Simulation summary

We ran PBE0 on ZnBeF4 in I41/amd and found that its calculated smallest direct gap is 8.95 eV and its mass density is 4.15 g/cm^3.
When orthorhombic thorium hafnium oxide (Th$_{2}$HfO$_{6}$) in Immm, no. 71 is calculated with HSE, the calculated smallest direct gap is 5.69 eV.
We ran HSE on triclinic KNa$_{5}$(C$_{2}$O$_{4}$)$_{3}$ in P-1, no. 2 and found that its calculated smallest direct gap is 5.11 eV.
When tetragonal VF$_{5}$ (vanadium pentafluoride) in P-4, no. 81 is calculated with HSE, the calculated smallest direct gap is 4.88 eV.
In experiments on Gd2Ti2O7 (Fd-3m), the band gap is 3.5 eV (cubic pyrochlore) and the density is 6660 kg/m³. When Gd2Ti2O7 in Fd-3m is calculated with HSE, the calculated smallest direct gap is 4.54 eV, the mass density is 6.62 g/cm^3 and the energy relative to the most stable decomposition products is 2 meV/atom.
We ran HSE on orthorhombic ordered K$_{0.5}$Na$_{2.5}$As in Immm, no. 71 and found that its calculated smallest direct gap is 0.31 eV.
Measurements on ZnV2O6 (C2/m) find a smallest direct gap of 2.6 eV (powder, diffuse reflectance). We ran HSE on brannerite-type zinc metavanadate and found that its calculated smallest direct gap is 3.82 eV.
When Gd8Si8O27 in P1 is calculated with HSE, the calculated smallest direct gap is 5.54 eV and the calculated band gap in the presence of spin-orbit coupling is 5.33 eV.
Experimentally, CdSe (hexagonal, P63mc) has a band gap of 1.74 eV. Experimentally, CdSe (phase not stated) has a band gap of 1.74 eV (direct, approximate). We ran HSE on trigonal CdSe (cadmium selenide) in P3$_{1}$21, no. 152 and found that its calculated smallest direct gap is 1.40 eV and its calculated band gap in the presence of spin-orbit coupling is 1.21 eV.
When Cs2TiI6 in Fm-3m is calculated with HSE, the calculated smallest direct gap is 1.90 eV.
We ran HSE on orthorhombic magnesium zinc telluride (Mg$_{2}$ZnTe$_{3}$) in Pnnm, no. 58 and found that its calculated smallest direct gap is 2.81 eV and its calculated band gap in the presence of spin-orbit coupling is 2.54 eV.
We ran HSE on orthorhombic barium praseodymium lutetium oxide (BaPr$_{2}$Lu$_{2}$O$_{7}$) in Cmc2$_{1}$, no. 36 (remark: 4f levels left out) and found that its calculated smallest direct gap is 5.54 eV.
When trigonal Cd(OH)F (cadmium hydroxyfluoride) in P-3m1, no. 164 is calculated with HSE, the calculated smallest direct gap is 3.94 eV.
When cubic thallium indium oxide (Tl$_{3}$InO$_{6}$) in Ia-3, no. 206 is calculated with HSE, the calculated smallest direct gap is 0.86 eV, the calculated band gap in the presence of spin-orbit coupling is 0.82 eV, the mass density is 9.62 g/cm^3 and the energy relative to the most stable decomposition products is 0 meV/atom.
Experimentally, Sr3SiO (Pnma) has an optical gap of 0.84 eV (from a Tauc plot for a direct gap, at room temperature, by diffuse reflectance, on a pressed powder). When Sr3SiO in P63cm is calculated with HSE, the calculated smallest direct gap is 1.57 eV, the calculated band gap in the presence of spin-orbit coupling is 1.46 eV, the mass density is 3.92 g/cm^3 and the energy relative to the most stable decomposition products is 56 meV/atom.
We ran r²SCAN on orthorhombic SmYO$_{2}$Br$_{2}$ in Pmma, no. 51 (remark: 4f levels left out) and found that its calculated smallest direct gap is 5.04 eV.
When cubic La$_{3}$Sb$_{5}$O$_{12}$ in I-43m, no. 217 is calculated with HSE, the calculated smallest direct gap is 4.31 eV and the calculated band gap in the presence of spin-orbit coupling is 4.30 eV.
We ran HSE06+D3 on orthorhombic gold gallium sulfide (AuGaS$_{2}$) in Ibam, no. 72 and found that its calculated smallest direct gap is 1.32 eV, its calculated band gap in the presence of spin-orbit coupling is 1.20 eV, its mass density is 6.64 g/cm^3 and its energy relative to the most stable decomposition products is -9 meV/atom.
We ran HSE on monoclinic KSbO$_{2}$ in C2/c, no. 15 and found that its calculated smallest direct gap is 2.81 eV and its calculated band gap in the presence of spin-orbit coupling is 2.81 eV.
When Hf6O11F2 in P-1 is calculated with HSE, the calculated smallest direct gap is 5.89 eV.
When Li5AlF8 in P4332 is calculated with HSE, the calculated smallest direct gap is 10.23 eV.
When tetragonal ordered Hg$_{0.45}$Zn$_{0.55}$Se$_{0.8}$S$_{0.2}$ in I-4, no. 82 is calculated with r2SCAN+rVV10, the calculated smallest direct gap is 0.67 eV.
When monoclinic rubidium titanium vanadium sulfide (RbTiVS$_{4}$) in Cm, no. 8 is calculated with HSE, the calculated smallest direct gap is 1.15 eV.
When NdTiO2N in P212121 is calculated with HSE06+D3 (remark: 4f levels left out), the calculated smallest direct gap is 2.84 eV and the calculated band gap in the presence of spin-orbit coupling is 2.82 eV.
We ran HSE on triclinic ordered K$_{0.5}$Na$_{0.5}$H$_{2}$N$_{3}$O$_{9}$ in P1, no. 1 and found that its calculated smallest direct gap is 4.84 eV.
When Cs2LiSbCl6 in Fm-3m is calculated with HSE, the calculated smallest direct gap is 4.16 eV and the calculated band gap in the presence of spin-orbit coupling is 3.53 eV.
We ran HSE06+D3 on triclinic Cs$_{3}$BaSiAsS$_{3}$ in P1, no. 1 and found that its calculated smallest direct gap is 2.56 eV, its calculated band gap in the presence of spin-orbit coupling is 2.53 eV, its mass density is 4.33 g/cm^3 and its energy relative to the most stable decomposition products is 138 meV/atom.
We ran HSE on triclinic Ba$_{3}$CaMgSi$_{2}$N$_{6}$ in P-1, no. 2 and found that its calculated smallest direct gap is 2.96 eV and its calculated band gap in the presence of spin-orbit coupling is 2.82 eV.
In experiments on BN (hexagonal (h-BN), P63/mmc), the smallest direct gap is 6.45 eV (film, doped, 300 K, photocurrent excitation spectroscopy). We ran HSE on rhombohedral BN (boron nitride) in R3m, no. 160 and found that its calculated smallest direct gap is 8.98 eV.
When tetragonal iron zirconium ruthenium telluride (FeZr$_{4}$Ru$_{3}$Te$_{4}$) in I-42m, no. 121 is calculated with HSE, the calculated smallest direct gap is 1.99 eV and the calculated band gap in the presence of spin-orbit coupling is 1.80 eV.
We ran HSE on Ac2O3 in P21/m and found that its calculated smallest direct gap is 4.11 eV.
When W2TeI2 in Cmcm is calculated with HSE, the calculated smallest direct gap is 1.04 eV and the calculated band gap in the presence of spin-orbit coupling is 1.01 eV.